DFT results

[PBE+U] gadolinium iron silicide (GdFe4Si2) (space group P42/mnm, tetragonal): magnetic moment per atom = 0.45 Bohr magnetons per atom
[r2SCAN] lithium silver antimonide (Li2AgSb) (space group Cmcm, orthorhombic): cell volume per atom = 20.7 Å³/atom; vs measured: Li2AgSb (F-43m): volume = 17.83 Å³/atom (diffraction)
[WC] barium lanthanum iridium oxide (Ba2LaIrO6) (space group Fm-3m, cubic): magnetic moment per atom = 0.20 Bohr magnetons per atom
[PBE] PbSiC2 (space group P3m1, trigonal) (remark: doubtful: it includes the strain energy of another functional's geometry): E_f = 0.88 eV atom⁻¹
[PBEsol] Bi2ScAlO6 (space group P-6m2): θD from the mean sound velocity = 366.9 K
[PBEsol] MgSiO3 (space group Cm), +0.75% biaxial strain in the (100) plane: a-axis lattice constant = 12.01 angstrom, lattice constant b = 2.834 angstrom, unit-cell edge length c = 6.032 angstrom, ρ_calc = 3.372 g cm⁻³, mean nearest-neighbour (NN) spacing = 1.747 angstrom, d_min(Mg–first shell) = 1.825 angstrom; vs measured: unstrained MgSiO3 (enstatite (orthopyroxene), Pbca): density = 3204 kg/m³ (290 K)
[Stillinger-Weber (force field)] ZnCd2S2Se (space group P3m1, trigonal): cell volume per atom = 24.0 Å³/atom
[PBEsol] intermetallic NiCoSn2 (space group P6/mmm, hexagonal): cell volume per atom = 16.6 Å³/atom
[vdW-DF-cx] PbSrHfSnO6 (space group Pmmm), at 3 GPa: electron band mass = 0.48 m_e
[LDA] Ba2CsPI2 (space group P-6m2, hexagonal): hole effective mass (harmonic mean over directions) = 2.325 m_e
[r2SCAN] TiAl (space group P-6m2), at 12 GPa: density of states within about 0.2 eV of the Fermi energy = 1.068 states/eV per atom, mean carrier speed at the Fermi energy = 3.306 10⁵ m/s
[PBEsol] Ca2K2AsSb (space group P4mm, tetragonal) (remark: doubtful): hole effective mass (harmonic mean over directions) = 2.247 m_e